HSE06 run on LiZrCoSi [F-43m] finished: volume = 12.9 Å³/atom
LDA run on tetragonal Mg₃Hg₂S₄Se [I-4m2] finished: volume = 23.6 Å³/atom
SevenNet-l3i5 (machine-learned potential) run on triclinic GaTaO₄ [P1] finished: volume = 11.1 Å³/atom
PBEsol run on orthorhombic SrYCuS₂Se [Cmcm] finished: volume = 22.3 Å³/atom
PBEsol run on rhombohedral Y₆WO₁₂ [R-3], under uniaxial strain of +1% in the [0001] direction finished: volume = 13.3 Å³/atom; vs expt.: unstrained Y6WO12 (R-3): volume 13.48 Å³/atom (diffraction)
LDA run on TiIrGe [P-6m2] finished: volume = 14.5 Å³/atom
PBEsol run on pre-perovskite PbTiO3 [I4/m], -2.4% uniaxial strain along [001] finished: volume = 14.5 Å³/atom; vs expt.: unstrained PbTiO3 (I4/m): volume 14.65 Å³/atom (293 K, diffraction)
GAM run on rhombohedral RuRh₂CoAl₄ [R-3m] finished: volume = 13.0 Å³/atom